DFT results

When neutral V(Ba) (site 3 of 3) in Ba₄Nb₂O₉ in P6₃/m (30 atoms per supercell) is calculated with PBEsol, the theoretical largest spacing between adjacent energy levels near the Fermi level is 3.997 eV and the theoretical electronic gap between occupied and empty levels is 0.059 eV.
We ran PBEsol on a neutral As vacancy (site 7 of 7) in Ga4Al3As7 in Cm (28-atom cell) and found that its theoretical largest spacing between adjacent energy levels near the Fermi level is 0.288 eV and its theoretical electronic gap between occupied and empty levels is 0.000 eV.
As measured, Mo2S3Se (alloy, P63/mmc) has an optical gap of 1.79 eV (1 layer, photoluminescence). We ran GFN1-xTB (tight binding) on P(S) (site 1 of 3) in Mo₂S₃Se in P3m1 (8.33% P doping) (remark: doubtful: it relaxed to a cell whose proportions differ from the given one's by over 8%) and found that its theoretical largest spacing between adjacent energy levels near the Fermi level is 0.821 eV and its theoretical electronic gap between occupied and empty levels is 0.000 eV.
We ran HSE06 on neutral V(Zn) (site 1 of 3) in MgHgZn₃S₅ in Cm (30 atoms per supercell) (remark: doubtful: the moment doesn't fit the electron count, so bands are partly filled on this k-mesh) and found that its theoretical largest spacing between adjacent energy levels near the Fermi level is 1.777 eV, its theoretical electronic gap between occupied and empty levels is 0.000 eV, its total spin magnetic moment of the cell is 1 μB and its largest local magnetic moment (spin contribution) is 0.241 μB.
We ran PBEsol on O(N) (next to 4 Sc) in InSc₂N₃ in P3m1 (16.7% O doping) (remark: doubtful: the moment doesn't fit the electron count, so bands are partly filled on this k-mesh) and found that its theoretical largest spacing between adjacent energy levels near the Fermi level is 1.165 eV and its theoretical electronic gap between occupied and empty levels is 0.000 eV.
In the lab, SiO2 (phase not stated) shows a band gap of 9.0 eV (300 K). We ran HSE06@PBE on orthorhombic tridymite (SiO₂) in C222₁ and found that its theoretical largest spacing between adjacent energy levels near the Fermi level is 7.341 eV and its theoretical electronic gap between occupied and empty levels is 7.341 eV.
When perovskite KZnF₃ in Pm-3m is calculated with PBEsol0, the theoretical largest spacing between adjacent energy levels near the Fermi level is 6.853 eV and the theoretical electronic gap between occupied and empty levels is 6.853 eV.
We ran HSE06@PBE on YIn₂AlO₆ in R3 and found that its theoretical largest spacing between adjacent energy levels near the Fermi level is 4.180 eV and its theoretical electronic gap between occupied and empty levels is 4.180 eV.
We ran PBE0 on Ti(Ge) in SiGeO₄ in Cmmm (-2.25% biaxial strain in the (001) plane ({001} in the parent tetragonal cell), 1/4 doping) and found that its theoretical largest spacing between adjacent energy levels near the Fermi level is 4.628 eV and its theoretical electronic gap between occupied and empty levels is 4.628 eV.
We ran HSEsol on ScCu₂InO₄ in P-3m1 and found that its theoretical largest spacing between adjacent energy levels near the Fermi level is 2.129 eV and its theoretical electronic gap between occupied and empty levels is 2.129 eV.
When N(O) (next to 1 Ga and 2 Sc) in ScGaO₃ in C2/m (16.7% N doping) is calculated with r2SCANh (remark: doubtful), the theoretical largest spacing between adjacent energy levels near the Fermi level is 1.766 eV.
When N(O) (next to 6 Mg) in Mg₆CdZnO₈ in P4/mmm (substitution level 1/16) is calculated with PBEsol (remark: doubtful: the moment doesn't fit the electron count, so bands are partly filled on this k-mesh), the theoretical largest spacing between adjacent energy levels near the Fermi level is 1.522 eV and the theoretical electronic gap between occupied and empty levels is 0.000 eV.
When F(O) (site 1 of 9) in La₅YO₉ in Cm (substitution level 1/18) is calculated with PBEsol, the theoretical largest spacing between adjacent energy levels near the Fermi level is 3.284 eV and the theoretical electronic gap between occupied and empty levels is 0.261 eV.
Measurements on WMoS2Se2 (alloy, P63/mmc) find an optical gap of 1.74 eV (nanostructure, UV-Vis absorbance). We ran rev-vdW-DF2 on Te substituting for Se in WMoS2Se2 in P-6m2 (1 in 8) and found that its theoretical largest spacing between adjacent energy levels near the Fermi level is 0.511 eV and its theoretical electronic gap between occupied and empty levels is 0.511 eV.
We ran HSE06@PBE on GeSi4C5 in Cm and found that its theoretical largest spacing between adjacent energy levels near the Fermi level is 2.312 eV and its theoretical electronic gap between occupied and empty levels is 2.312 eV.
We ran LDA on Se(Br) (6-fold site) in Li₆VBr₈ in I4/mmm (substitution level 1/16) and found that its theoretical largest spacing between adjacent energy levels near the Fermi level is 1.086 eV and its theoretical electronic gap between occupied and empty levels is 0.000 eV.
We ran PBE0@PBE on a neutral Ga-on-In antisite (site 3 of 3) in In3Ga2AlP6 in P3m1 (36-atom cell) and found that its theoretical largest spacing between adjacent energy levels near the Fermi level is 2.143 eV and its theoretical electronic gap between occupied and empty levels is 2.143 eV.
We ran PBE+D3(BJ) on P(S) (site 1 of 4) in Mo₃S₄SeTe in Cm (substitution level 1/20) and found that its theoretical largest spacing between adjacent energy levels near the Fermi level is 0.565 eV and its theoretical electronic gap between occupied and empty levels is 0.000 eV.
Experimentally, SiC (6H, P63mc) has a band gap of 2.9 eV. When SiC in C2/m is calculated with AM05, the theoretical largest spacing between adjacent energy levels near the Fermi level is 0.316 eV and the theoretical electronic gap between occupied and empty levels is 0.316 eV.
We ran PBE on MgZnSe2 in R-3m and found that its theoretical largest spacing between adjacent energy levels near the Fermi level is 0.308 eV and its theoretical electronic gap between occupied and empty levels is 0.308 eV.
Experiment gives Si3N4 (amorphous) a band gap of 5.0 eV (approximate value). We ran HSE06 on beta-Si3N4 in P63/m and found that its theoretical largest spacing between adjacent energy levels near the Fermi level is 5.788 eV and its theoretical electronic gap between occupied and empty levels is 5.788 eV.
We ran PBE0 on As(O) (next to 1 Ti) in Ba₂SnTiO₆ in Amm2 (substitution level 1/18) and found that its theoretical largest spacing between adjacent energy levels near the Fermi level is 0.941 eV, its theoretical electronic gap between occupied and empty levels is 0.669 eV, its total spin magnetic moment of the cell is 1 μB and its largest local magnetic moment (spin contribution) is 0.356 μB.
We ran PBE on neutral V(Ta) in Li₂TaNbO₆ in R3 (40 atoms per supercell) and found that its theoretical largest spacing between adjacent energy levels near the Fermi level is 2.143 eV and its theoretical electronic gap between occupied and empty levels is 0.000 eV.
We ran PBEsol on In substituting for Pb (8-fold site) in α-Pb3V2O8 in C2 (1 in 6) (remark: doubtful: the moment doesn't fit the electron count, so bands are partly filled on this k-mesh) and found that its theoretical largest spacing between adjacent energy levels near the Fermi level is 1.952 eV and its theoretical electronic gap between occupied and empty levels is 0.000 eV.
We ran PBE0@PBE on GeSi₅N₈ in Pm and found that its theoretical largest spacing between adjacent energy levels near the Fermi level is 6.345 eV and its theoretical electronic gap between occupied and empty levels is 6.345 eV.
In experiments on undoped SiSe2 (phase not stated), the band gap is 2.4 eV. We ran PBE+D3(BJ) on neutral V(Se) in orthorhombic SiSe₂ (36 atoms per supercell) and found that its theoretical largest spacing between adjacent energy levels near the Fermi level is 1.481 eV and its theoretical electronic gap between occupied and empty levels is 1.481 eV.
We ran PBEsol on Sc₃Al₂N₅ in C2/m and found that its theoretical largest spacing between adjacent energy levels near the Fermi level is 0.369 eV and its theoretical electronic gap between occupied and empty levels is 0.369 eV.
When a vanadium substitutional on Ti (site 1 of 2) in HfTi₃O₈ in Immm (substitution level 1/9) is calculated with HSE06+D3(BJ)-ATM (remark: doubtful: the run may have ended in a false, metastable or unconverged electronic or spin state), the theoretical largest spacing between adjacent energy levels near the Fermi level is 1.287 eV, the theoretical electronic gap between occupied and empty levels is 0.198 eV and the largest local magnetic moment (spin contribution) is 0.847 μB.
As measured, Al2O3 (C2/m) has a band gap of 7.4 eV (θ). When theta-Al₂O₃ is calculated with PBE, the theoretical largest spacing between adjacent energy levels near the Fermi level is 4.462 eV and the theoretical electronic gap between occupied and empty levels is 4.462 eV.
As measured, undoped MgO (Fm-3m) has a band gap of 7.8 eV. When N(O) in MgO (substitution level 1/16) is calculated with HSEsol, the theoretical largest spacing between adjacent energy levels near the Fermi level is 5.016 eV, the theoretical electronic gap between occupied and empty levels is 0.000 eV, the total spin magnetic moment of the cell is 1 μB and the largest local magnetic moment (spin contribution) is 0.506 μB.
We ran HSE06 on Pb substituting for Li in LiH in Fm-3m (1 in 27) and found that its theoretical largest spacing between adjacent energy levels near the Fermi level is 2.251 eV and its theoretical electronic gap between occupied and empty levels is 0.000 eV.
When SrCaF₄ in R-3m (biaxially strained by -1.5% in the (0001) plane ({111} in cubic notation)) is calculated with PBE0@PBE, the theoretical largest spacing between adjacent energy levels near the Fermi level is 10.07 eV and the theoretical electronic gap between occupied and empty levels is 10.07 eV.